[r²SCAN] ordered CdS0.4Se0.6 (#119), neutral Va_{S}, 30 atoms/cell: average outward displacement of the defect's nearest neighbors = -0.267 Å, maximum displacement of a host atom from its unrelaxed position = 0.676 Å
[PBEsol+DMFT] H2V2O5 (C2/m): calculated electronic band gap = 0.00 eV; vs experiment: H2V2O5 (C2/m): optical gap = 1.2 eV (nanostructure, absorption onset from reflectance)